Computed values

Calculations on C3Cl3BrN2S3 (P2_1/m, #11) with r2SCAN+D3(BJ)+SOC (remark: doubtful) yield a hole mass (harmonic mean over directions) of 3.450 m_e.
With sX-LDA, we obtain for B20 PtAl (P2_13, #198) (-2.4% uniaxial strain along [001]) a theoretical band gap of 0.00 eV. Measurements on unstrained PtAl (P213) find a band gap of 0 eV (a metal, no gap).
With HSE03, we obtain for ScMnAsO (P4/nmm) (spins up-up-down-down) a largest spin moment on one atom of 3.747 μB.
With PET-OMat-S (machine-learned potential), we obtain for Nd2FeRhO6 (P4/mmm) a lowest optical phonon at the zone centre (negative if imaginary) of -260.9 cm⁻¹.